Computed values

[r2SCAN meta-GGA] Co2PtNiSi4 (space group Pm), +2.4% uniaxial strain along [010]: cell length a = 5.110 Å, b = 3.416 Å, length of lattice vector c = 5.778 Å, density ρ = 7.968 g/cc, mean NN distance = 2.281 Å, shortest center-to-vertex distance in the Ni coordination polyhedron = 2.325 Å
[DFT (PBE)] InGaAsSb (space group R3m), at p = 4 GPa: cell length a = 4.282 Å, length of lattice vector c = 20.97 Å, density ρ = 5.705 g/cc, mean NN distance = 2.531 Å, shortest center-to-vertex distance in the In coordination polyhedron = 2.623 Å, longest In bond length in the first coordination shell = 2.796 Å
[r2SCAN meta-GGA] galena (PbS) (space group Fm-3m), at 3 GPa: cell length a = 5.882 Å, density ρ = 7.809 g/cc, mean NN distance = 2.941 Å, shortest center-to-vertex distance in the Pb coordination polyhedron = 2.941 Å, longest Pb bond length in the first coordination shell = 2.941 Å, change in cell volume = -4.584 % [lab value: PbS (cubic, Fm-3m) at ambient pressure: density 7.61 g/cm³; PbS (halite, Fm-3m) at ambient pressure: a = 5.936 Å (298 K)]
[DFT (PBEsol)] Cu8O3S (space group P-42m): cell length a = 4.334 Å, length of lattice vector c = 8.955 Å, density ρ = 5.809 g/cc, mean NN distance = 1.856 Å, shortest center-to-vertex distance in the Cu coordination polyhedron = 1.829 Å, longest Cu bond length in the first coordination shell = 1.842 Å
[r2SCAN meta-GGA] MgCdHg2Se4 (space group Pmm2): cell length a = 4.341 Å, b = 8.672 Å, length of lattice vector c = 6.068 Å, density ρ = 6.206 g/cc, mean NN distance = 2.621 Å
[DFT (PBEsol)] Ag3Cu3Sn2 (space group Pmm2): cell length a = 4.532 Å, b = 5.764 Å, length of lattice vector c = 4.939 Å, density ρ = 9.675 g/cc, mean NN distance = 2.735 Å, shortest center-to-vertex distance in the Cu coordination polyhedron = 2.698 Å
[r2SCAN+D3(BJ)] WMoS3Se (space group P3m1): cell length a = 3.201 Å, length of lattice vector c = 12.52 Å, density ρ = 6.800 g/cc, mean NN distance = 2.425 Å
[DFT (PBEsol)] Nb4Zn3Ga6Si3 (space group Pmm2): cell length a = 3.688 Å, b = 7.396 Å, length of lattice vector c = 8.740 Å, density ρ = 7.455 g/cc, mean NN distance = 2.607 Å
[DFT (PBEsol)] Ti2SiGe (space group P2/m), -1.5% (001) biaxial strain: cell length a = 2.781 Å, b = 3.715 Å, length of lattice vector c = 5.710 Å, density ρ = 5.599 g/cc, mean NN distance = 2.587 Å, shortest center-to-vertex distance in the Si coordination polyhedron = 2.567 Å
[DFT (PBE)] Bi3AsSe6, sheet: cell length a = 4.082 Å, b = 7.133 Å, mean NN distance = 2.788 Å, thickness d from the bottommost to the topmost atom = 7.003 Å, shortest center-to-vertex distance in the As coordination polyhedron = 2.495 Å, longest As bond length in the first coordination shell = 3.175 Å
[DFT (PBE)] In2CO (space group R-3m), -2.4% strain applied along the [0001] axis: cell length a = 3.446 Å, length of lattice vector c = 16.13 Å, density ρ = 7.735 g/cc, mean NN distance = 2.374 Å, shortest center-to-vertex distance in the O coordination polyhedron = 2.462 Å, longest O bond length in the first coordination shell = 2.462 Å
[DFT (PBEsol)] ScYAl2O6 (space group R32), at p = 4.5 GPa: cell length a = 5.160 Å, length of lattice vector c = 12.41 Å, density ρ = 4.939 g/cc, mean NN distance = 1.918 Å, shortest center-to-vertex distance in the Al coordination polyhedron = 1.854 Å, longest Al bond length in the first coordination shell = 1.890 Å
[DFT (PBEsol)] In4GaAlN6 (space group Cm): cell length a = 12.48 Å, b = 3.395 Å, length of lattice vector c = 8.136 Å, density ρ = 6.383 g/cc, mean NN distance = 2.031 Å, β (conventional cell) = 104.9 °
[DFT (PBEsol)] Si4Ge3Sn (space group P3m1): cell length a = 3.980 Å, length of lattice vector c = 13.15 Å, density ρ = 4.132 g/cc, mean NN distance = 2.416 Å
[DFT (PBE)] NbWCN (space group P3m1): cell length a = 2.937 Å, length of lattice vector c = 5.754 Å, density ρ = 11.70 g/cc, mean NN distance = 2.200 Å
[DFT (PBEsol)] Fe4PtNi5 (space group P2/m), -3% biaxial strain in the (100) plane: cell length a = 6.237 Å, b = 2.462 Å, length of lattice vector c = 7.318 Å, density ρ = 10.87 g/cc, mean NN distance = 2.417 Å, shortest center-to-vertex distance in the Ni coordination polyhedron = 2.385 Å
[DFT (PBEsol)] TiMo2SnSe8 (space group C2/m), -2% strain applied along the [001] axis: cell length a = 11.88 Å, b = 6.741 Å, length of lattice vector c = 7.601 Å, density ρ = 6.222 g/cc, mean NN distance = 2.543 Å, shortest center-to-vertex distance in the Sn coordination polyhedron = 2.735 Å
[DFT (PBE)] HfNi2Si2 (space group I4/mmm), +0.8% (001) biaxial strain: cell length a = 3.782 Å, length of lattice vector c = 9.608 Å, density ρ = 8.506 g/cc, mean NN distance = 2.396 Å, shortest center-to-vertex distance in the Si coordination polyhedron = 2.267 Å, longest Si bond length in the first coordination shell = 2.305 Å
[rev-vdW-DF2] WMoP2I2 (space group P-6m2): cell length a = 3.375 Å, length of lattice vector c = 12.36 Å, density ρ = 8.107 g/cc, mean NN distance = 2.626 Å
[DFT (PBE)] CrTiZrN3 (space group P3m1): cell length a = 3.096 Å, length of lattice vector c = 7.348 Å, density ρ = 6.348 g/cc, mean NN distance = 2.143 Å
[DFT (PBE)] δ-MoN (space group P6_3mc), -2.4% (0001) biaxial strain: cell length a = 5.612 Å, length of lattice vector c = 5.751 Å, density ρ = 9.313 g/cc, mean NN distance = 2.138 Å, shortest center-to-vertex distance in the N coordination polyhedron = 2.121 Å, longest N bond length in the first coordination shell = 2.214 Å [lab value: unstrained MoN (P63mc): a = 5.737, c = 5.619 Å (diffraction); unstrained MoN (hexagonal): density 9.18 g/cm³ (theoretical density)]
[DFT (PBEsol)] Rh5Ga2As (space group Pbam): cell length a = 5.386 Å, b = 10.13 Å, length of lattice vector c = 4.024 Å, density ρ = 11.03 g/cc, mean NN distance = 2.456 Å, shortest center-to-vertex distance in the Ga coordination polyhedron = 2.479 Å
[DFT (PBEsol)] VNbO4 (space group I-4m2), spins alternating (001) planes: cell length a = 3.858 Å, length of lattice vector c = 9.632 Å, density ρ = 4.816 g/cc, mean NN distance = 1.969 Å
[DFT (PBE)] PbHfS3 (space group Pnma), -0.5% strain applied along the [010] axis: cell length a = 9.333 Å, b = 3.769 Å, length of lattice vector c = 14.19 Å, density ρ = 6.411 g/cc, mean NN distance = 2.580 Å, shortest center-to-vertex distance in the S coordination polyhedron = 2.516 Å [lab value: PbHfS3 (Pnma): a = 8.988, b = 3.739, c = 13.924 Å (diffraction, on the paper's own axes); unstrained PbHfS3 (orthorhombic, Pnma): density 6.84 g/cm³ (X-ray density)]